Mg5CdPt4Au2 (I4/mmm), at 15 GPa by HSE06 (remark: without LO-TO splitting) → ω_max(Γ) 363 1/cm
Sr2CuO3 (Immm) by PBEsol (remark: without LO-TO splitting) → ω_max(Γ) 528 1/cm
Zn2SeS (R3m) by r2SCAN (remark: doubtful: the cell may not be fully relaxed; without LO-TO splitting) → ω_max(Γ) 254 1/cm
ZnO (P42/mmc) by CHGNet 0.3.0 (machine-learned potential) (remark: without LO-TO splitting) → ω_max(Γ) 558 1/cm; vs expt.: ZnO (P63mc): highest zone-centre phonon = 552 cm⁻¹ (the silent B1 mode, at 10 K, by inelastic neutron scattering, on a single crystal)
Pt3Ni3Ge2Si (P-62m) by MACE-MPA-0 (machine-learned potential) (remark: without LO-TO splitting) → ω_max(Γ) 344 1/cm
Y3Au2In (P4/mmm), +2% biaxial strain parallel to (100) by PET-OMat-S (machine-learned potential) (remark: without LO-TO splitting) → ω_max(Γ) 146 1/cm
α-PbO (P4/nmm), +1.6% uniaxial strain along [100] by LDA (remark: without LO-TO splitting) → ω_max(Γ) 444 1/cm
SnC2N2O2 (P-1) by rVV10 (remark: without LO-TO splitting) → ω_max(Γ) 2202 1/cm
SrMgPO4F (C2/c) by PBEsol0 (remark: without LO-TO splitting) → ω_max(Γ) 1082 1/cm
Cs2LiRhF6 (P-3m1) by PET-MAD-S 1.6 (machine-learned potential) (remark: without LO-TO splitting) → ω_max(Γ) 542 1/cm
Cu2Bi2O2SSe (P4mm), -2.4% strain applied along the [001] axis by MACE-MPA-0+D3(BJ) (machine-learned potential) (remark: without LO-TO splitting) → ω_max(Γ) 411 1/cm
delafossite LaCuO2, +1.2% biaxial strain parallel to (0001) by PET-OMAD-S (machine-learned potential) (remark: without LO-TO splitting) → ω_max(Γ) 626 1/cm; vs expt.: unstrained LaCuO2 (3-layer polytype, R-3m): highest zone-centre phonon = 652 cm⁻¹ (powder, Raman)
BaMg2As2O8 (R-3), pressurized to 6 GPa by r2SCAN (remark: without LO-TO splitting) → ω_max(Γ) 926 1/cm
Pd5SnSe2 (I4/mmm) by HSE06+D3(BJ) (remark: without LO-TO splitting) → ω_max(Γ) 241 1/cm
L12 Ni3Pd (Pm-3m) by r2SCAN (remark: without LO-TO splitting) → ω_max(Γ) 271 1/cm
3R-MoSe2, -0.75% strain applied along the [11-20] axis by GFN1-xTB (tight binding) (remark: without LO-TO splitting) → ω_max(Γ) 291 1/cm; vs expt.: MoSe2 (monolayer, P63/mmc): highest zone-centre phonon = 355.1 cm⁻¹ (monolayer, 4 K, near-resonant Raman)
InGa3P3As (Amm2), uniaxially strained by +1% along [001], zero transverse strain by GFN1-xTB (tight binding) (remark: without LO-TO splitting) → ω_max(Γ) 332 1/cm
Ge3S4Se2 (P3m1) by r²SCAN+rVV10 (remark: without LO-TO splitting) → ω_max(Γ) 396 1/cm
Ti3Ru2Ga (P4/mmm) by r2SCAN (remark: without LO-TO splitting) → ω_max(Γ) 332 1/cm
GaAlN2 (Pmmn), [010], [001] shear strain component = +4.5% by r2SCAN (remark: without LO-TO splitting) → ω_max(Γ) 705 1/cm
Ba4SeS2Te (Pmmm), +1.5% uniaxial strain along [001] by PBEsol (remark: without LO-TO splitting) → ω_max(Γ) 190 1/cm
ZnCd4Se5 (I-4) by PBEsol (remark: without LO-TO splitting) → ω_max(Γ) 205 1/cm
Rb4ClBr3 (Pm-3m) by PBEsol+D3(BJ) (remark: without LO-TO splitting) → ω_max(Γ) 114 1/cm
HfTiNi2Ge4 (P4mm) by PET-OMat-S (machine-learned potential) (remark: without LO-TO splitting) → ω_max(Γ) 263 1/cm